DFT results

Compound & Symmetry & System & Method & Remark & Result & measured \\
\hline
CsYTe$_{3}$O$_{8}$ & R-3 & r²SCAN-relaxed geometry & HSE06 & - & calculated bandgap energy 4.65 eV & - \\
Be (beryllium) & P6$_{3}$/mmc & - & r2SCAN & - & volume 7.9 A^3/atom & volume 8.11 Å³/atom (diffraction) \\
green phase BaTm$_{2}$CuO$_{5}$ & - & - & B3LYP & 4f moments left out & spin moment per Cu atom 0.67 μ_B & - \\
Heusler Pd2ZrAl & Fm-3m & - & rVV10 & - & ΔH$_{f}$ -0.78 eV atom⁻¹ & - \\
Ca5(BO3)3F & Cm & on the r2SCAN structure & an optimally tuned hybrid & - & calculated bandgap energy 7.80 eV & - \\
rock-salt CsF & Fm-3m & on the r2SCAN structure & CAM-B3LYP & - & calculated direct band gap 10.74 eV & - \\
alpha-elemental tin & Fd-3m & - & r²SCAN+D3 & - & elastic stiffness constant C$_{33}$ 68.5 GPa; elastic stiffness constant C$_{44}$ 33.5 GPa; elastic stiffness constant C$_{66}$ 33.5 GPa & C44 36.2 GPa (gray tin, 300 K) \\
alpha-diantimony trioxide & - & - & AM05 & - & calculated direct band gap 3.53 eV & Sb2O3 (Pccn): optical gap 3.32 eV (taking the transition as direct, at an unstated temperature, by diffuse reflectance, on a powder) \\
SrCu$_{2}$O$_{2}$ & I4$_{1}$/amd & - & B3LYP & - & calculated direct band gap 3.74 eV & band gap 3.3 eV (tetragonal, direct) \\
Ba2SmInTe5 & Cmc21 & - & B3LYP & - & volume 40.0 A^3/atom & volume 35.76 Å³/atom (153 K, diffraction) \\
zinc blende indium monoantimonide & - & - & PBE & - & lattice parameter a 6.635 Å & a = 6.479 Å (cubic) \\
spinel cadmium thiochromite & Fd-3m & - & r²SCANh & - & volume 19.4 A^3/atom & volume 19.05 Å³/atom (diffraction) \\
B2 ZrIr & - & - & HSE06 & - & spin moment per Ir atom 0.13 μ_B & - \\
gamma-silver monoiodide & - & - & r²SCANh & - & static dielectric constant ε$_{0}$ 6.3 & static permittivity 10 (sphalerite) \\
infinite-layer LaNiO$_{2}$ & - & - & HSE06 & - & spin moment per Ni atom 1.11 μ_B & - \\
Pb$_{2}$NbO$_{2}$(SeO$_{3}$)$_{2}$Cl & P2$_{1}$ & - & r²SCANh & - & calculated direct band gap 3.64 eV & - \\
hcp Sc & P63/mmc & - & AM05 & - & magnetic moment per atom 0.00 μ_B/atom & - \\
body-centered tetragonal niobium(IV) oxide & I4$_{1}$/a & - & r2SCAN & - & ε$_{∞}$ 9.73 & electronic permittivity 7.2 (low-temperature phase (distorted rutile), in the basal plane, 298 K, IR reflectance oscillator fit) \\
BaSO$_{4}$ (barium sulphate) & Pnma & - & HSE06+D3 & - & calculated bandgap energy 8.32 eV & - \\
orthorhombic BaBr2 & Pnma & on the r2SCAN+rVV10 structure & PBE0 & - & calculated direct band gap 6.06 eV & - \\
FeB-type titanium monosilicide & - & - & BLYP & - & volume 15.5 A^3/atom & - \\
half-Heusler HfCoSb & - & - & HSE06 & - & volume 18.1 A^3/atom & - \\
RbTiO(PO$_{4}$) (RTP) & Pna2$_{1}$ & - & revPBE & - & elastic stiffness constant C$_{33}$ 125 GPa; elastic stiffness constant C$_{44}$ 45.9 GPa; elastic stiffness constant C$_{66}$ 40.3 GPa & - \\
B2 CuZn & - & - & PBE+D3 & - & sound velocity, longitudinal 4.65 km s⁻¹; transverse speed of sound 2.12 km s⁻¹; Debye characteristic temperature 268 K & Debye temperature 252 K (β' (CsCl type), from Mössbauer second-order Doppler shift, about 49 at.% Zn, 67Zn Mössbauer second-order Doppler) \\
CoGa3 & P42/mnm & - & rev-vdW-DF2 & - & lattice parameter a 6.234 Å; length of lattice vector c 6.448 Å & a = 6.23, c = 6.431 Å \\
Ag$_{2}$MoI$_{4}$O$_{14}$ & C2/c & r²SCAN-relaxed geometry & HSE06 & - & calculated bandgap energy 3.18 eV & - \\
LaOBr (lanthanum oxide bromide) & P4/nmm & r²SCAN-relaxed geometry & DD-r²SCANH with spin-orbit coupling & - & calculated direct band gap 6.07 eV & band gap 5.35 eV (powder, diffuse reflectance) \\
Mo$_{2}$BC (molybdenum boron carbide) & Cmcm & - & r²SCAN+D3 & - & ΔH$_{f}$ -0.30 eV atom⁻¹ & - \\
CaTaO$_{2}$N (calcium tantalum oxynitride) & Pmc2$_{1}$ & r²SCAN-relaxed geometry & B3LYP & - & calculated direct band gap 3.13 eV & CaTaO2N (perovskite, Pnma): optical gap 2.4 eV (powder, from absorption onset wavelength, diffuse reflectance) \\
Ni3P & I-4 & - & revPBE+D3 & - & magnetic moment per atom 0.00 μ_B/atom & - \\
cubic boron monoarsenide & F-43m & - & BEEF-vdW & - & B$_{0}$ 128 GPa & bulk modulus 148 GPa (cubic) \\
cubic SrF2 & Fm-3m & - & optB88-vdW & - & isotropic shear modulus 33.7 GPa; isotropic Young's modulus 87.3 GPa; orientation-averaged Poisson's ratio 0.294; elastic stiffness constant C$_{11}$ 122 GPa; elastic stiffness constant C$_{12}$ 45.1 GPa; elastic stiffness constant C$_{13}$ 45.1 GPa & shear modulus 34.91 GPa (fluorite, 295 K, Hill average of single-crystal constants, ultrasonic pulse), Young's modulus 85 GPa (single crystal), Poisson's ratio 0.29, C11 124 GPa (cubic, single crystal, 298 K), C12 43.05 GPa (fluorite, single crystal, 300 K, ultrasonic) \\